Computed values

Q: What does HSE06 give for L12 Au$_{3}$Cu (under uniaxial strain of -4.5% in the [111] direction)?
A: The theoretical band-gap energy is 0.0 eV.
As measured, unstrained Au3Cu (ordered L1_2, Pm-3m) has a band gap of 0 eV (metallic, no gap).

Q: What does DD-r2SCANH give for ordered Mg$_{0.25}$Zn$_{0.25}$Cd$_{0.5}$Te (space group No. 8) ((010)-plane biaxial strain: -1.5%)?
A: The theoretical band-gap energy is 2.3 eV.

Task: estimate the HISS result for HfRh3 (space group R-3m).
Answer: theoretical band-gap energy 0.0 eV
Experimentally, HfRh3 (Cu3Au type, Pm-3m) has a band gap of 0 eV (a metal, no gap).

Task: estimate the HSE06 result for Mo1 Sn1 W1 (space group No. 139) ((001)-plane biaxial strain: -0.5%).
Answer: theoretical band-gap energy 0.0 eV

Task: estimate the DSH result for As1 Bi1 O6 Sc2 (space group No. 160).
Answer: theoretical band-gap energy 5.9 eV

Task: estimate the GLLB-SC result for Al1 B3 N4 (space group No. 215) (under uniaxial strain of +1.5% in the [111] direction).
Answer: theoretical band-gap energy 5.8 eV

Task: estimate the mBEEF result for stishovite (SiO$_{2}$) (space group No. 136) (under uniaxial strain of -3% in the [100] direction).
Answer: theoretical band-gap energy 6.8 eV
In experiments on unstrained SiO2 (P42/mnm), the optical gap is 8.75 eV (single crystal, 290 K, optical absorption threshold).

Q: What does HSE06 give for NaAg2ScCl6 (space group R3)?
A: The theoretical band-gap energy is 4.5 eV.

Task: estimate the HSE06 result for Al1 Hf1 Ir1 (space group No. 216).
Answer: theoretical band-gap energy 0.0 eV

Q: What does PBEsol give for In1 Sb1 (ε = +3.6% along [110], all other strain components zero)?
A: The theoretical band-gap energy is 0.0 eV.
In experiments on unstrained In1 Sb1 (zincblende, F-43m), the band gap is 0.17 eV (300 K).

Q: What does LDA give for O6 Pb1 Ta2 (space group No. 123)?
A: The theoretical band-gap energy is 2.2 eV.

Task: estimate the PBEsol+DMFT result for Br2 F2 Pd1 Rb2 (space group No. 25).
Answer: theoretical band-gap energy 1.1 eV

Task: estimate the HSE06 result for Cu3 O2 Tl1 (space group No. 3) (under 10 GPa).
Answer: theoretical band-gap energy 0.0 eV

Q: What does HSE06 give for In1 N6 Sc4 Y1 (space group No. 156)?
A: The theoretical band-gap energy is 1.4 eV.

Task: estimate the r2SCAN+D3(BJ) result for ordered Sn$_{0.75}$Ge$_{0.25}$S$_{0.5}$Se$_{1.5}$ (space group No. 156) (under uniaxial strain of -1.2% in the [1$\bar{1}$00] direction).
Answer: theoretical band-gap energy 0.2 eV

Q: What does HSE06 give for Al1 Bi1 S3 (space group No. 11)?
A: The theoretical band-gap energy is 2.2 eV.